Computed values

* intermetallic ThPb4Bi in Cmcm: r2SCAN+rVV10 mass density 11.42 g/cm^3, ΔE vs. competing phases 76 meV per atom, cohesive energy of the solid 3.77 eV atom⁻¹, total density of states (TDOS) at E_F 0.55 per eV per atom
* TlBF4 in Pnma: r2SCAN+rVV10 STH binding energy 1.54 eV, position of the hole polaron level relative to the valence band edge 3.47 eV, energy barrier for small-polaron hopping of holes 0.59 eV
* L12 Cu3Pd (110) surface in Pm-3m: DFT-PBE γ_surf 1.5 J/m²
* strontium tantalum oxide (Sr2Ta2O7) in Imma, ion: Cu, by: interstitial, directions: 1: r2SCAN (on a learned potential's structures, which DFT didn't relax again where its forces were small, with any size correction from that potential's own relaxations) migration energy of interstitial copper 1.07 eV
* thallium yttrium telluride (TlYTe4) in P4/nbm, face: (0 0 1): r2SCAN+rVV10 weighted surface energy of the Wulff shape 0.41 J/m², area fraction of the dominant facet family in the Wulff shape 37 %, Wulff shape flatness 1.55, equilibrium crystal shape (ECS) elongation 1, Wulff crystal sphericity 0.89, formation energy ΔE_f for a 5 nm crystallite -0.708 eV atom⁻¹
* enargite-type Cu3PSe4: DFT-r2SCAN mass density 5.47 g/cm^3, ΔE vs. competing phases -24 meV per atom, cohesive energy of the solid 3.35 eV atom⁻¹
* Fe2P-type Mn2P in P-62m: DFT-r2SCAN E_f -0.5 eV atom⁻¹
* Cs3I9Sb2 in P-3m1: r2SCAN+rVV10 mass density 4.69 g/cm^3, ΔE vs. competing phases -46 meV per atom, cohesive energy of the solid 2.53 eV atom⁻¹
* O (CN = 4) neighboring Sn and Nb (Y2O3 host, Δμ(O) = −3 eV): VASP (PBEsol, Makov-Payne) (remark: Fermi level 2 eV below the conduction edge) defect formation energy -0.180 eV
* β-VO(PO4) in Pnma: DFT-HSE06 calculated band gap 3.3 eV
* TiC/HfO2/SiO2 heterostructure (t_HfO2 = 1.8 nm, t_SiO2 = 0.7 nm) containing 2 O-plane N, 4 contact-plane Al and 2 second-plane B: DFT-PBE interfacial separation energy 4.37 J/m²
* CuLaOSe in P4/nmm: r2SCAN+rVV10 calculated band gap 1.8 eV [experiment: band gap 2.8 eV (ZrCuSiAs type)]
* vacancy-ordered double perovskite Br6Cs2Sn: PBEsol, harmonic PBEsol frequency of the lowest zone-center optical mode (imaginary given as negative) 30 1/cm, PBEsol maximum zone-center phonon frequency without the nonanalytic term 206 1/cm, PBEsol-calculated frequency of the lowest-lying cell-doubling phonon (negative for an unstable mode) 21 1/cm, largest imaginary phonon frequency from PBEsol (shown as negative, 0 if none) 0 1/cm, maximum phonon frequency (PBEsol) 224 1/cm, ⟨ω_ph⟩ from PBEsol 87 1/cm [experiment: highest zone-centre phonon 222 cm⁻¹ (298 K, nu3 (t1u) mode)]
* Cr³⁺ center in Rb2LiInF6 under 4 GPa of external pressure: our DFT code and PySCF (periodic CASCI) position of the ²E level 1.936 eV, ⁴T_2 absorption band maximum 1.856 eV, ΔE_Stokes of ⁴T_2 0.434 eV, emission energy E_em 1.423 eV
* thallium hafnium sulfide (Tl2HfS3) in P21/m: r2SCAN+rVV10 magnetization M 0.0 μB per atom
* Li8Pd5H6 in I4/mmm: DFT-r2SCAN mass density 5.01 g/cm^3, ΔE vs. competing phases 21 meV per atom, cohesive energy of the solid 2.91 eV atom⁻¹, total density of states (TDOS) at E_F 0.16 per eV per atom
* lead mercury thorium nitride (PbHgTh2N2) in P4mm: DFT-r2SCAN calculated band gap 0.0 eV
* CsSrH3 in Pm-3m, gap: HSE06, wavelength: 589, thickness: 500: r2SCAN+rVV10 with independent particles and HSE06's gap, where absorption reaches 1 per μm E(α = 1 μm⁻¹) 3.83 eV
* WSe2 grown at 1100 °C with anion share 0.6, incorporating 40% WS2 and 10^20.7 niobium atoms per cm³: VASP (PBEsol) log10 of the free hole concentration p in cm⁻³ 20.70, dopant supersaturation -0.282 eV
* NaCl-type CsH: r2SCANh average volume per atom 32 Å³/atom [experiment: volume 32.40 Å³/atom (diffraction)]
* NaCl-type BiLa: DFT-PBE average volume per atom 37 Å³/atom
* CoSbSe in P21/c: r2SCAN+rVV10 magnetization M 0.0 μB per atom
* actinium antimonide (AcSb) in Fm-3m, (100)-oriented surface: DFT-PBE work function φ 3.7 eV
* Ba2Ca(BO3)2 in C2/m: r2SCAN+U ΔSCF estimate (by force constants at a structure that a learned potential relaxed and DFT didn't) estimated ΔE_Stokes(Eu²⁺) 0.33 eV, estimated Eu(II) PL linewidth at T = 300 K 233 meV